Calculations on Mn substituting for Si in FeSi-type RuSi (P213) (1 in 16) with HSE06 yield a calculated largest Eg near the Fermi energy of 0.208 eV, a calculated gap between the highest occupied and lowest unoccupied levels of 0.208 eV, a net spin magnetisation per cell of 3 μ_B and a largest atomic spin magnetic moment of 3.929 μ_B. When undoped RuSi (P213) is measured, the band gap is 0.26 eV (electrical transport).

With DD-r2SCANH, we obtain for S_{Br} (site 1 of 2) in rhombohedral CsYIn2Br6 (R3) (1-in-18 replacement) a calculated largest Eg near the Fermi energy of 1.853 eV, a calculated gap between the highest occupied and lowest unoccupied levels of 1.842 eV, a net spin magnetisation per cell of 1 μ_B and a largest atomic spin magnetic moment of 0.272 μ_B.

Calculations on Zn_{Li} (site 2 of 2) in tetragonal Li2CaHfF8 (I-4) (1-in-4 replacement) with CAM-B3LYP yield a calculated largest Eg near the Fermi energy of 6.100 eV, a calculated gap between the highest occupied and lowest unoccupied levels of 4.397 eV, a net spin magnetisation per cell of 1 μ_B and a largest atomic spin magnetic moment of 0.443 μ_B.

With GW (G0W0 from PBEsol), we obtain for Tl_{In} in rhombohedral InAl3P4 (R3m) (1-in-4 replacement) a calculated largest Eg near the Fermi energy of 1.568 eV and a calculated gap between the highest occupied and lowest unoccupied levels of 1.568 eV.

With HSE06+D3(BJ), we obtain for a neutral Sn vacancy (site 3 of 5) in CdSn7O8 (Amm2) (32-atom cell) a calculated largest Eg near the Fermi energy of 0.336 eV and a calculated gap between the highest occupied and lowest unoccupied levels of 0.000 eV.

Calculations on N_{O} (site 1 of 5) in monoclinic NaBaScSi2O7 (P21/m) (1-in-14 replacement) with revPBE0 (remark: doubtful) yield a calculated largest Eg near the Fermi energy of 3.926 eV.

With r2SCAN+D3(BJ), we obtain for monoclinic La4YLuO9 (Cm) a calculated largest Eg near the Fermi energy of 4.328 eV and a calculated gap between the highest occupied and lowest unoccupied levels of 4.328 eV.

Calculations on orthorhombic MgCdSTe (I212121) with PBEsol yield a calculated largest Eg near the Fermi energy of 1.161 eV and a calculated gap between the highest occupied and lowest unoccupied levels of 1.161 eV.

Calculations on Ga_{Al} in 2H-AgAlO2 (1-in-8 replacement) with HSE12 yield a calculated largest Eg near the Fermi energy of 3.289 eV and a calculated gap between the highest occupied and lowest unoccupied levels of 3.289 eV. Experimentally, undoped AgAlO2 (orthorhombic β, Pna21) has a band gap of 2.95 eV.

Calculations on In_{Ag} in α-AgGaO2 (1-in-13 replacement) with PBEsol yield a calculated largest Eg near the Fermi energy of 0.965 eV and a calculated gap between the highest occupied and lowest unoccupied levels of 0.965 eV. As measured, undoped AgGaO2 (3-layer polytype, R-3m) has a band gap of 2.5 eV (powder, diffuse reflectance).

Calculations on Ti_{Cd} in CdSiP2 chalcopyrite (1-in-10 replacement) with r2SCANh yield a calculated largest Eg near the Fermi energy of 1.280 eV, a calculated gap between the highest occupied and lowest unoccupied levels of 1.280 eV, a net spin magnetisation per cell of 2 μ_B and a largest atomic spin magnetic moment of 1.425 μ_B. In the lab, undoped CdSiP2 (chalcopyrite, I-42d) shows a band gap of 2.2 eV (0 K).

Calculations on 1T-HfS2 (P-3m1) with HSE06+D3(BJ) yield a calculated largest Eg near the Fermi energy of 1.553 eV and a calculated gap between the highest occupied and lowest unoccupied levels of 1.553 eV. When HfS2 (P-3m1) is measured, the band gap is 1.96 eV.

Calculations on stannite Cu2ZnSiTe4 (I-42m) with sX-LDA yield a calculated largest Eg near the Fermi energy of 0.898 eV and a calculated gap between the highest occupied and lowest unoccupied levels of 0.898 eV. When it is measured, the band gap is 1.47 eV (tetragonal).

Calculations on RbCl2F (P4/mmm) with HSE06 yield a calculated largest Eg near the Fermi energy of 4.160 eV and a calculated gap between the highest occupied and lowest unoccupied levels of 4.160 eV.

Calculations on rhombohedral Ga3Al4P6As (R3m) with HSE06 yield a calculated largest Eg near the Fermi energy of 1.782 eV and a calculated gap between the highest occupied and lowest unoccupied levels of 1.782 eV.

Calculations on monoclinic Hg3STe2 (C2) with HSE06 yield a calculated largest Eg near the Fermi energy of 1.444 eV and a calculated gap between the highest occupied and lowest unoccupied levels of 1.444 eV.